DFT results

PET-OMAD-S (machine-learned potential) run on intermetallic LaCuGa2 [R-3m] finished: average volume per atom = 20.0 Å³/atom
r²SCAN+D3(BJ)-ATM run on BrClSb2Se2 [Cm] finished: average volume per atom = 29.4 Å³/atom
SevenNet-l3i5 (machine-learned potential) run on GdGeO [C2/m] finished: average volume per atom = 18.3 Å³/atom
PET-OMat-S (machine-learned potential) run on intermetallic VRh3 [Pm-3m] finished: average volume per atom = 13.7 Å³/atom; vs experiment: volume 13.55 Å³/atom (diffraction)
r²SCAN run on CGePb2 [P-4m2] finished: average volume per atom = 24.9 Å³/atom
SevenNet-0 (machine-learned potential) run on intermetallic TiWRhAl3 [Amm2] finished: average volume per atom = 15.2 Å³/atom
r²SCAN+rVV10 run on Ga3NO3 [R-3m] finished: average volume per atom = 10.2 Å³/atom
GGA-PBEsol run on NbNi2 [Immm] finished: average volume per atom = 12.6 Å³/atom
Tersoff (force field) run on ordered Si0.5Ge0.5 [Fmmm], (001) in-plane biaxial strain of -1.5% finished: average volume per atom = 22.2 Å³/atom
GGA-PBEsol run on AsBr6K2Tl [R3] finished: average volume per atom = 35.0 Å³/atom
HISS run on LaPtIn3 [I4mm], +1% biaxial strain in the (001) plane finished: average volume per atom = 24.9 Å³/atom
r²SCAN run on ordered ScP0.25As0.75 [Cmmm], ε_[010] = +1.5%, uniaxial finished: average volume per atom = 20.3 Å³/atom
HSE06 run on AsRb3Se4 [I-43m] finished: average volume per atom = 36.4 Å³/atom
GGA-PBEsol run on AsB3N2 [P3m1], external pressure of 4 GPa finished: average volume per atom = 8.0 Å³/atom
r²SCAN run on La6Pb3O2 [I4/mmm] finished: average volume per atom = 29.7 Å³/atom
optB88-vdW run on L12 Pd3Sn finished: average volume per atom = 16.4 Å³/atom; vs experiment: volume 15.71 Å³/atom (diffraction)
r²SCAN+D4 run on RaGaO6I [P312] finished: average volume per atom = 15.3 Å³/atom
r²SCAN+rVV10+SOC run on BrGeI2In [Cm] finished: average volume per atom = 34.8 Å³/atom
GGA-PBEsol run on intermetallic MoCu2Ag [P4/mmm] finished: average volume per atom = 13.7 Å³/atom
r²SCAN run on LaIrGe [P4/nmm] finished: average volume per atom = 22.3 Å³/atom
vdW-DF3-opt2 run on V2O3 [Immm] finished: average volume per atom = 9.8 Å³/atom; vs experiment: V2O3 (R-3c): volume 9.91 Å³/atom (diffraction)
HSE06 run on CuGe4S2Se3 [R3m] finished: average volume per atom = 22.0 Å³/atom
SevenNet-0 (machine-learned potential) run on FeRh2Sn [I4/mmm] (remark: not the ground state) finished: average volume per atom = 15.2 Å³/atom
SevenNet-0 (machine-learned potential) run on intermetallic NiPtPb2 [P-3m1] finished: average volume per atom = 21.3 Å³/atom